First-principles data

| crystal | space group | system | method | remark | result | expt. |
|---|---|---|---|---|---|---|
| W | Im-3m | - | TM | - | density of states within about 0.2 eV of the Fermi level 0.424 states/eV per atom; mean Fermi velocity 8.098 10⁵ m/s; Drude plasma energy (mean over directions) 7.335 eV; resistivity times mean free path, ρλ (mean over directions) 8.934 10⁻¹⁶ Ω m² | plasma energy 6.41 eV (Drude fit by eye to infrared optical constants); W (Im-3m): product of resistivity and mean free path 10.1 10⁻¹⁶ Ω m² (film, by Fuchs' model, Fuchs-Sondheimer fit of resistivity against thickness) |
| CdPdAu6 | I4/mmm, No. 139 | pressurized to 4 GPa | rVV10 | doubtful | density of states within about 0.2 eV of the Fermi level 0.320 states/eV per atom | - |